Computed values

[LDA] 4H-silicon carbide in P63mc: G_VRH = 193.5 GPa, aggregate Young's modulus Y (VRH) = 451.8 GPa, stiffness matrix element C11 = 512.1 GPa, stiffness matrix element C12 = 114.6 GPa, stiffness matrix element C13 = 55.42 GPa [expt.: Young's modulus 440 GPa (mixed 4H and 6H, ceramic, 1 wt% C added, 0.22 wt% O in powder, mainly 6H), C11 507 GPa (4H, single crystal, Brillouin scattering), C12 95 GPa (hexagonal (4H, 6H), single crystal, one value given for both 4H and 6H), C13 52 GPa (4H, 300 K); SiC (phase not stated): shear modulus 192 GPa (ceramic, armour-grade tile, density 3.154 g/cm3, ultrasonic)]
[BEEF-vdW] Al6PSb5 in Pmmm, at 6 GPa: calculated energy gap = 0.00 eV
[GFN1-xTB (tight binding)] Rh in Fm-3m: cell volume per atom = 14.3 Å³ per atom [expt.: volume 13.75 Å³/atom (diffraction)]
[r2SCAN] AgH2OCl in Pmma, +1% biaxial strain in the (001) plane: strong optical absorption onset E_onset at 10 μm⁻¹ = 4.369 eV, R at 589 nm = 9.198 %, 589 nm refractive index = 1.871, extinction coefficient at 589 nm = 0.002, 193 nm refractive index = 1.970, extinction coefficient at 193 nm = 0.562
[r2SCAN] Ba2HfZrSb4 in P2/m: crystal density = 6.589 g/cm3, average nearest-neighbor distance = 3.087 Å, unit-cell edge length a = 7.573 Å, unit cell dimension b = 4.368 Å, c-axis lattice parameter = 8.252 Å, interaxial angle β in the conventional cell = 107.8 degrees
[HISS] Rh3NiAl6 in Amm2: calculated energy gap = 0.00 eV
[LDA] CuCoPtPd in Pmmm (remark: doubtful): Fermi-surface average of vF = 2.204 10⁵ m/s
[HSE06] rhombohedral vanadium(III) oxide (remark: doubtful): calculated energy gap = 0.71 eV [expt.: V2O3 (phase not stated): band gap 0.6 eV (approximate, insulating phase below about 150 K)]
[vdW-DF-C09] C2BrNO in P-1, on the lattice of C2ClNO: me* = 2.02 m0
[r2SCAN] Mg2BeCd3S6 in P3m1: formation energy per atom = -1.07 eV per atom
[r2SCAN] CoPt3Fe4 in C2/m: average distance from the Fe site to its 12 nearest neighbors = 2.670 Å
[PET-MAD-S 1.6 (machine-learned potential)] CdSn4Te5 in I4/mmm: G_VRH = 20.30 GPa, aggregate Young's modulus Y (VRH) = 51.89 GPa, stiffness matrix element C11 = 63.27 GPa, stiffness matrix element C12 = 36.68 GPa, stiffness matrix element C13 = 13.68 GPa, stiffness matrix element C33 = 95.99 GPa
[r2SCAN] W3Ti2Si2C7 in R3m: unit-cell edge length a = 3.198 Å, c-axis lattice parameter = 58.00 Å, crystal density = 7.636 g/cm3, average nearest-neighbor distance = 1.967 Å, shortest bond length from Ti to its first coordination sphere = 1.977 Å, first-shell Ti bond distance (max.) = 2.150 Å
[PBEsol+DMFT] Co5Ni4 in I4/mmm, +0.75% shear strain between [001] and [110]: largest local d moment surviving at long times in the paramagnet = 0.949 μB, instantaneous d-shell moment (maximum over sites) = 1.653 μB, quasiparticle mass renormalization = 2.415
[r2SCAN+D3(BJ)+SOC] HfIrGa5 in P4/mmm: cell volume per atom = 16.6 Å³ per atom
[HSE06] CdPbHg6Se8 in Pm: strong optical absorption onset E_onset at 10 μm⁻¹ = 2.061 eV, R at 589 nm = 29.82 %, 589 nm refractive index = 3.309, extinction coefficient at 589 nm = 0.541, 193 nm refractive index = 2.155, extinction coefficient at 193 nm = 1.284